DFT results

DFT (r2SCAN) run on Ca2TiSnO6 [P4/mmm] (remark: doubtful) finished: effective mass of electrons = 1.87 mₑ
DFT (r2SCAN) run on Pb3CdS4 [Pmmm], +1% biaxial strain in the (001) plane finished: E_strained − E_unstrained = 1.564 meV atom⁻¹, direction-averaged in-plane stress σip (positive for tension) = 1.070 GPa
optB88-vdW run on Pt3Se4Te2 [No. 12], P = 1.5 GPa (remark: doubtful) finished: electronic density of states near the Fermi level (within about 0.2 eV) = 0.297 states/eV per atom
DFT-PBEsol run on ordered Cd0.25Mg0.75Se0.5Te0.5 [No. 6] finished: effective mass of electrons = 0.15 mₑ
PBE+D3(BJ) run on InSe [F-43m] finished: calculated density = 4.673 g cm⁻³, average nearest-neighbor distance ⟨dNN⟩ = 2.817 Å, unit cell dimension a = 6.506 Å, shortest In nearest-neighbor distance = 2.817 Å [experiment: InSe (phase not stated): density 5.55 g/cm³]
PET-OMat-S (machine-learned potential) run on PtPdSi2 [No. 11] finished: G_Hill = 64.71 GPa, Hill Young's modulus EH = 170.7 GPa
rVV10 run on ZnO [No. 123], (001)-plane biaxial strain: +2.4% finished: unit cell dimension a = 2.929 Å, c-axis lattice parameter = 3.527 Å, calculated density = 4.467 g cm⁻³, average nearest-neighbor distance ⟨dNN⟩ = 2.071 Å, minimum first-shell distance around Zn = 2.071 Å, maximum distance from Zn to its first-shell neighbors = 2.071 Å [experiment: unstrained ZnO (zincite, P63mc): density 5.6 g/cm³]
r2SCAN+rVV10 run on Cd2Si2S3Te3 [C2/m] (remark: doubtful) finished: electronic density of states near the Fermi level (within about 0.2 eV) = 0.282 states/eV per atom
PET-MAD-S 1.6 (machine-learned potential) run on NbSiC2 [No. 186] finished: C44 = 66.31 GPa
DFT-PBE run on L12 NiPt3 [Pm-3m] finished: electronic density of states near the Fermi level (within about 0.2 eV) = 1.664 states/eV per atom, DOS spin polarization near EF = -44.98 %, G_Hill = 89.73 GPa, Hill Young's modulus EH = 240.7 GPa, C11 = 329.7 GPa, C12 = 214.2 GPa
PBE0 run on cubic ScPb2TaO6 [No. 225] finished: computed bandgap energy = 4.85 eV
PET-OMat-S (machine-learned potential) run on B2 MnNi [No. 221] finished: volume = 12.4 Å³/atom [experiment: volume 13.23 Å³/atom (diffraction)]
DFT (LDA) run on CaAg2GeO4 [I-42m], +2.4% uniaxial strain along [100], other dimensions held (remark: doubtful) finished: hole conductivity effective mass (directional harmonic mean) = 0.798 mₑ
GW (G0W0 from PBE) run on WZ InP finished: computed bandgap energy = 1.06 eV [experiment: InP (P63mc): band gap 1.42 eV (nanostructure, 300 K, photoluminescence)]
DFT-PBE run on InGa2P3 [No. 156], (11-20)-plane biaxial strain: -3.6% finished: out-of-plane strain normal to (11-20) = 2.439 %
DFT (r2SCAN) run on cubic SrTiO3 [No. 221] (remark: doubtful) finished: hole conductivity effective mass (directional harmonic mean) = 1.175 mₑ